Calculated properties

r2SCAN+rVV10 predicts that Cs2Te2 (space group Cmmm, No. 65) has a crystallographic density D_x of 4.89 g/cm^3, a signed distance to the hull of all other phases (positive above) of 26 meV atom⁻¹ and a crystal binding energy relative to isolated atoms of 2.72 eV per atom.

hybrid DFT (HSE06) gives MgCuP (space group Pnma, No. 62) a calculated direct band gap of 1.45 eV.

phonons alone in PBEsol, at 300 K gives BaGe2 (space group P-3m1, No. 164) a 300 K mean free path of conduction electrons of 15.9 nm.

hybrid DFT (HSE06) gives Cs3BiTeO6 (space group R3m, No. 160) a calculated energy band gap of 2.90 eV.

r2SCAN+rVV10 predicts that ZrBr4 (space group Cmmm) has a calculated energy band gap of 1.55 eV.

HSE06, of the electrons alone, at long wavelengths predicts that SrCa2Sc6O12 (space group P-3, No. 147) has a refractive index anisotropy (Δn) of 0.038 and an optical index n of 1.976.

DFT (r2SCAN) gives MgMnSeS (space group Pna2_1, No. 33) a largest local moment of 4.18 Bohr magnetons, a spontaneous magnetization of 0.00 T and an energy of the lowest non-ferromagnetic order relative to the ferromagnetic state of -82 meV per magnetic atom.

hybrid DFT (HSE06) gives GaAl3O6 (space group R3, No. 146) a calculated energy band gap of 6.88 eV. Measurements on GaAl3O6 (alloy, R-3c) find a band gap of 7.88 eV (film, XPS energy-loss onset).

hybrid DFT (HSE06) predicts that NaH (space group P63/mmc) has a calculated energy band gap of 3.42 eV.

PBEsol, harmonic predicts that Na3BaSrN (space group P3m1, No. 156) has a PBEsol frequency of the lowest zone-center optical mode (imaginary given as negative) of 20 cm⁻¹, a highest Γ-point phonon frequency without LO-TO splitting (PBEsol) of 330 cm⁻¹, a PBEsol-calculated frequency of the lowest-lying cell-doubling phonon (negative for an unstable mode) of 8 cm⁻¹, a most negative phonon frequency (PBEsol, 0 if no imaginary modes) of 0 cm⁻¹, a PBEsol highest phonon frequency ω_max of 363 cm⁻¹ and a ⟨ω_ph⟩ from PBEsol of 119 cm⁻¹.

r2SCAN+rVV10 predicts that Ag2ZnGeS4 (space group Pmn2_1, No. 31) has a static ε_r of 8.8.

DFT (r2SCAN) gives NaPb2SbS4 (space group Cm) a magnetization M of 0.00 Bohr magnetons per atom.

DFT (r2SCAN) gives KTaO3 (space group Pm-3m, No. 221) a m_h* along the heaviest direction of 2.02 m0, an energy separation to the next band at the valence band maximum of 0.00 eV, a smallest vertical gap to the next band up among states near the conduction band edge of 0.00 eV, a closest approach in energy of the top valence band to the next lower band around the VBM of 0.00 eV, an energy separation between the CBM and the opposite-spin conduction band edge of 0.00 eV and a splitting between the spin-up and spin-down valence band maxima of 0.00 eV.

r2SCAN+rVV10 predicts that Rb2AgBr3 (space group Pnma, No. 62) has a volume of 33.8 Å³ per atom.

DFT (r2SCAN) gives Mg(SCN)2 (space group C2/m, No. 12) an ε_∞ of 3.19.

r2SCAN+D4 gives Sc3SbO6 (space group P-3) a crystallographic density D_x of 4.22 g/cm^3 and a signed distance to the hull of all other phases (positive above) of 54 meV atom⁻¹.